| Compound | Space group | System | Functional | Remark | Result | lab value |
|---|---|---|---|---|---|---|
| Ga3B4P7 | I-4m2 | - | r2SCAN meta-GGA | - | calculated minimum vertical band gap 0.641 eV | - |
| Zn3Se2Te | Imm2 | - | DD-r2SCANH | - | calculated minimum vertical band gap 2.408 eV | - |
| Sc2AlN3 | I4/mmm | +0.75% uniaxial strain along [001] | HSE06 hybrid DFT | - | calculated minimum vertical band gap 1.495 eV; strain-induced change in total energy 0.568 meV/atom; uniaxial stress (tension positive) 2.406 GPa | - |
| monoclinic digallium trisulfide | Cc | - | MN12-SX | - | calculated minimum vertical band gap 3.013 eV | band gap = 3.2 eV |
| GaSbSeTe2 | C2/m | - | HSE12s | - | calculated minimum vertical band gap 0.786 eV | - |
| Ge2Te5 | C2/m | - | evGW0@r2SCAN | - | calculated minimum vertical band gap 0.344 eV | - |
| ZnHgS2 | Pmn21 | - | M06-2X | - | calculated minimum vertical band gap 3.934 eV | - |
| OsC4O4 | Ibam | - | DD-RSH-CAM+SOC | - | calculated minimum vertical band gap 4.543 eV | - |
| Ba2CaS3 | Immm | - | HSE06 hybrid DFT | - | calculated minimum vertical band gap 3.182 eV; directionally averaged hole effective mass (harmonic mean) 0.567 m_0 | - |
| silver metaantimonate | C2/m | - | r2SCAN50 | - | calculated minimum vertical band gap 4.929 eV | AgSbO3 (Fd-3m): band gap = 2.3 eV (powder, spectroscopic ellipsometry) |
| NKN | Pm | under biaxial strain of -1.5% in the (001) plane | DD-PBE0 | - | calculated minimum vertical band gap 4.758 eV | - |
| strontium orthoplumbate | P2_1/m | pressurized to 4 GPa | DD-PBE0+SOC | - | calculated minimum vertical band gap 4.069 eV | Sr2PbO4 (orthorhombic Pbam) at ambient pressure: band gap = 1.75 eV (powder, 300 K, UV-Vis diffuse reflectance) |
| MgCdZnSe3 | P6_3mc | - | DFT-LDA | - | calculated minimum vertical band gap 0.984 eV | - |
| GeBi2Te4 | R-3m | ε_[0001] = -0.5%, uniaxial | DD-PBE0+SOC | doubtful: the gap is so narrow that the bands may be crossed or inverted | calculated minimum vertical band gap 0.062 eV | unstrained GeBi2Te4 (trigonal, R-3m): band gap = 0.19 eV |
| ordered MgSe0.4Te0.6 | I-4m2 | in the unit cell of Mg5S2Te3 | r2SCAN meta-GGA | - | calculated minimum vertical band gap 3.133 eV | - |
| Pb4Sn2SeTe5 | P3m1 | - | DD-r2SCANH | - | calculated minimum vertical band gap 0.771 eV | - |